Simulation summary

## TlCdFCl$_{2}$ in P2$_{1}$/m, no. 11
HSE results
computed minimum direct band gap: 4.632 eV

## TiMoN in Pmn2$_{1}$, no. 31
PET-OMAD-S (machine-learned potential) results
lowest optical-branch frequency at the BZ center (negative for an imaginary mode): 157.8 cm-1

## Ba$_{2}$RuTlO$_{6}$ in Fm-3m, no. 225
WC results
remark: not the ground state
magnetization M: 0.30 μ_B/atom

## DyHBr$_{2}$ in P6$_{3}$/mmc, no. 194
rVV10 results
computed E$_{gap}$: 0.00 eV

## WTe$_{2}$ in R3m, no. 160
B1WC results
computed E$_{gap}$: 1.52 eV
experiment: WTe2 (1T' monolayer, Pmn21): band gap = 0.06 eV (monolayer, film, ARPES)

## B$_{2}$PN in R3m, no. 160
GGA-PBEsol results
remark: without LO-TO splitting
top zone-centre optical mode: 985 cm-1

## TaV$_{2}$C$_{2}$ in R-3m, no. 166
SevenNet-0 (machine-learned potential) results
lowest optical-branch frequency at the BZ center (negative for an imaginary mode): 130.6 cm-1

## PbSi$_{4}$C$_{5}$ in I-4, no. 82
GFN1-xTB (tight binding) results
lowest optical-branch frequency at the BZ center (negative for an imaginary mode): 160.2 cm-1

## B$_{2}$PAs in I-42d, no. 122
PBE0 results
computed E$_{gap}$: 2.55 eV

## VS in P-6m2, no. 187
rSCAN results
remark: doubtful: it includes the strain energy of another functional's geometry
ΔE$_{f}$: -1.03 eV/atom
experiment: VS (phase not stated): formation enthalpy = -45 kcal/mol (298 K)

## Pd$_{5}$Pb in R32, no. 155
GGA-PBEsol results
lowest optical-branch frequency at the BZ center (negative for an imaginary mode): 68.22 cm-1

## Si$_{2}$GeSn in Fmm2, no. 42
r²SCAN results
a-axis lattice constant: 4.050 angstrom
length of lattice vector b: 9.707 angstrom
cell parameter along the c axis: 10.33 angstrom
ρ: 4.047 g cm⁻³
mean NN distance: 2.448 angstrom
d$_{min}$(Sn–first shell): 2.591 angstrom

## SrHOI in P6$_{3}$mc, no. 186
DD-r2SCANH results
computed E$_{gap}$: 5.95 eV

## Nb$_{4}$Co$_{3}$Ir in I4/mmm, no. 139, -4.5% strain applied along the [110] axis
GGA-PBEsol results
mean density of states in a window of roughly ±0.2 eV centred on E$_{F}$: 0.945 states/eV per atom
total energy per atom referenced to zero strain: 7.565 meV/atom
stress along the uniaxial loading direction (positive for tension): -3.457 GPa

## AlGaN$_{2}$ in Pmc2$_{1}$, no. 26
GGA-PBEsol results
bulk modulus B$_{0}$: 196 GPa

## BeHgS$_{2}$ in Cm, no. 8, biaxial ε$_{∥}$ = -0.75%, (001) plane
GGA-PBEsol results
total energy per atom referenced to zero strain: 0.712 meV/atom
average in-plane stress (tensile positive): -0.812 GPa